Crystal	Space group	Case	experimental value	Functional	Remark	Result
Cd6 S3 Se1 Te2	No. 156	+3% isotropic strain within the (0001) plane	-	Stillinger-Weber (force field)	-	atomic volume 29.3 Å^3/atom
S1 Te5 Zn6	No. 115	-	-	LDA	-	hole effective mass (harmonic mean over directions) 0.189 m0
O5 Sn1 W1	No. 38	-	-	PBEsol	-	crystallographic density D$_{x}$ 6.462 g/cm³; mean NN distance 1.902 angstrom; lattice parameter a 3.818 angstrom; length of lattice vector b 3.806 angstrom; unit-cell parameter c 13.53 angstrom; mean distance d$_{avg}$ of the 5 nearest atoms from the Sn site 2.019 angstrom
C6 Dy3 Mn2	No. 176	-	-	PBE	-	atomic volume 12.8 Å^3/atom
BaPbSn2O6	Amm2	-1.5% biaxial strain in the (100) plane	-	r2SCAN	-	elastic strain energy 6.842 meV/atom; mean in-plane stress (negative in compression) -5.046 GPa
Ga1 Se1	-	freestanding sheet, +1% in-plane biaxial strain	-	PBEsol	-	ionization energy 5.81 eV
Mo2 Se1 Te7 W2	No. 156	-2% isotropic strain within the (0001) plane	-	optB88-vdW	-	atomic volume 25.7 Å^3/atom
Cd2 S1 Se1	No. 8	+1% isotropic strain within the (100) plane	-	MACE-MPA-0+D3(BJ) (machine-learned potential)	-	atomic volume 27.2 Å^3/atom
Co2 Pd1 Pt1	No. 99	-1.2% isotropic strain within the (110) plane	-	SevenNet-l3i5 (machine-learned potential)	-	atomic volume 13.5 Å^3/atom
C2 Ge1 Si1	No. 156	-	-	PBE	doubtful: it includes the strain energy of another functional's geometry	ΔE$_{f}$ 0.10 eV atom⁻¹
Cu2Te	Fm-3m	-	-	revTPSS	doubtful	average DOS within approximately ±0.2 eV of the Fermi level 0.035 states/eV per atom
Mo1 S2 Se2 W1	No. 187	-	Mo1 S2 Se2 W1 (alloy, P63/mmc): optical gap = 1.74 eV (nanostructure, UV-Vis absorbance)	r2SCAN	-	theoretical energy band gap 0.66 eV
S1 Se1 W1	-	freestanding sheet, +1.5% in-plane biaxial strain	-	CHGNet 0.3.0 (machine-learned potential)	-	elastic strain energy 5.367 meV/atom; mean in-plane 2D stress (positive = tensile) 1.848 N/m
LaYAl2O6	I-42m	-	-	PBE0@PBE	-	theoretical direct gap E$_{g}$,dir 6.148 eV
Al1 Ga1 In1 Lu1 O6	No. 8	-	-	PBEsol	doubtful	hole effective mass (harmonic mean over directions) 2.165 m0
Al1 Ga2 In3 P6	No. 157	-1% isotropic strain within the (0001) plane	-	PBEsol	without LO-TO splitting	highest-frequency Γ mode without LO–TO splitting 414 1/cm